Compound  Space group  System  experiment  Theory  Remark  Highest-frequency Γ mode without LO–TO splitting [1/cm]
MgO  No. 156  on the lattice of ZnO  unstrained MgO (rocksalt, Fm-3m): highest zone-centre phonon 396 cm⁻¹ (single crystal, 300 K, infrared spectroscopic ellipsometry)  PBEsol  without LO-TO splitting  671
PtTe  R-3m  -0.8% biaxial strain in the (0001) plane  PtTe (R-3m): highest zone-centre phonon 185.1 cm⁻¹ (film, Raman)  HSE06+D3(BJ)  without LO-TO splitting  201
Ba2LaTaSe6  No. 148  -  -  vdW-DF2  without LO-TO splitting  227
Heusler MnPd2In  -  -  -  PBEsol  without LO-TO splitting  189
InSiP  No. 160  -  -  MACE-MPA-0 (machine-learned potential)  without LO-TO splitting  414
ZrSi3C4  No. 115  -  -  SevenNet-0 (machine-learned potential)  without LO-TO splitting  820
SrAl2P2  No. 194  -  -  r2SCAN  without LO-TO splitting  443
CuIn3P2Se2  P-4m2  -  -  PBEsol  without LO-TO splitting  322
rock-salt NbC  No. 225  +2.25% uniaxial strain along [111], other dimensions held  unstrained NbC (Fm-3m): zone-centre TO phonon 567 cm⁻¹ (zone-centre optical mode, TO and LO not distinguished)  PET-MAD-S 1.6 (machine-learned potential)  without LO-TO splitting  412
Mg4NiGa  I422  -  -  r2SCAN  without LO-TO splitting  295
Li3VSe2Te2  Cmm2  -  -  HISS  without LO-TO splitting  434
Cu2CdSnS2Te2  No. 42  -  -  PET-OMat-S (machine-learned potential)  without LO-TO splitting  272